Computed values

At the r2SCAN meta-GGA level, HfV2 (space group I41/amd, no. 141) shows a bulk modulus of 118 GPa. Experiment gives HfV2 (Fd-3m) a bulk modulus of 117 GPa (sound velocity). At the r2SCAN meta-GGA level, V3(PO4)2 (space group C2/m) shows a bulk modulus of 161 GPa.